First-principles data

LaNiBN (space group P4/nmm, no. 129) / BLYP / mean density of states in a window of roughly ±0.2 eV centred on EF: 0.477 states/eV per atom
K2PdPt2Te4 (space group Fmmm) / hybrid DFT (HSE06) / ΔEf: -0.8 eV/atom
Mn2FeAl3 (space group P4/mmm), +2.25% shear strain between [001] and [110] / DFT (PBEsol) / lowest Γ-point phonon frequency excluding acoustic modes (imaginary reported as negative): 165.7 cm⁻¹
Ir2CuAl (space group Fm-3m, no. 225) / hybrid DFT (HSE06) / V/N: 13 A^3/atom
WTaMo4 (space group Cmmm) / DFT (PBEsol) (remark: without LO-TO splitting) / highest-frequency Γ mode without LO–TO splitting: 278 cm⁻¹
SrHfP2 (space group R-3m, no. 166) / hybrid DFT (HSE06) / calculated band gap: 0.0 eV
MoSiGe (space group P3212), at 6 GPa / hybrid DFT (HSE06) / calculated Eg (direct): 1.002 eV
TlBiCl6 (space group P312, no. 149) / HSE06+D3 / calculated Eg (direct): 3.416 eV
Nb2CSb MAX phase / DFT (PBEsol) / electrical resistivity at 300 K: 32 uOhm cm
AgTlTe (space group Cmcm, no. 63) / vdW-DF3-opt2 (remark: doubtful: it includes the strain energy of another functional's geometry) / relative energy vs. the Pnma polymorph: 13.69 meV/atom
ZrMn2 (space group I4/mmm, no. 139) / DFT (r2SCAN) / density ρ: 7.840 g/cm³ / nearest-neighbor distance averaged over all atoms: 2.463 angstrom / lattice constant a: 2.836 angstrom / length of lattice vector c: 10.59 angstrom / average nearest-neighbor distance at the 8-coordinate Zr site: 2.873 angstrom
SrCO3 (space group R3m) / DFT (PBEsol) / V/N: 13 A^3/atom; vs experiment: SrCO3 (Pnma): volume = 12.76 Å³/atom (diffraction)